First-principles data

Q: What does r2SCAN+U give for Sr2CuUO6 (P4/mmm)?
A: The volume per atom is 14.7 A^3/atom.

Q: What does r²SCAN give for Ca2La3Fe3O12 (P1, triclinic)?
A: The volume per atom is 12.4 A^3/atom.

Q: What does r2SCAN+rVV10 give for Sr4OsO6Cl (P-1, triclinic)?
A: The volume per atom is 17.9 A^3/atom.

Task: estimate the r2SCAN+rVV10 result for Cu3(TeO3)2Br2 (C2/m, monoclinic).
Answer: volume per atom 17.3 A^3/atom
Experiment gives it a volume of 17.61 Å³/atom (diffraction).

Q: What does r²SCAN give for spinel CdIn2S4?
A: The volume per atom is 23.2 A^3/atom.
Experimentally, it has a volume of 22.48 Å³/atom (diffraction).

Q: What does GGA-PBE give for Li2BaSi2 (I4/mmm, tetragonal)?
A: The volume per atom is 22.2 A^3/atom.

Task: estimate the r²SCAN result for Ti4TaP5 (R-3m, rhombohedral).
Answer: volume per atom 15.7 A^3/atom

Task: estimate the r²SCAN result for TaV2B4P (P-6m2, hexagonal).
Answer: volume per atom 9.6 A^3/atom

Q: What does r²SCAN give for Hf2ON2 (P-3m1, trigonal)?
A: The volume per atom is 11.8 A^3/atom.

Q: What does r²SCAN give for MgBe5SiC4 (R3m, rhombohedral)?
A: The volume per atom is 8.3 A^3/atom.

Q: What does HSE give for CsLiCd2S3 (Pmm2, orthorhombic)?
A: The volume per atom is 26.3 A^3/atom.

Task: estimate the r2SCAN+D4 result for trigonal SbI3.
Answer: volume per atom 42.3 A^3/atom
Experimentally, SbI3 (R-3) has a volume of 42.20 Å³/atom (diffraction).